When Se2Zr (P-3m1) is measured, the band gap is 1.12 eV (single crystal, optical absorption). PBEsol0 gives Se2Zr (R-3m, No. 166) a theoretical electronic band gap of 1.6 eV.
LDA predicts that Pt2GeSn (Pmmn) has a theoretical electronic band gap of 0.0 eV.
r²SCAN+rVV10 gives Br4C phase II a theoretical electronic band gap of 3.1 eV.
rSCAN predicts that Fe2TeSe6 (P42/mnm) has a theoretical electronic band gap of 0.0 eV.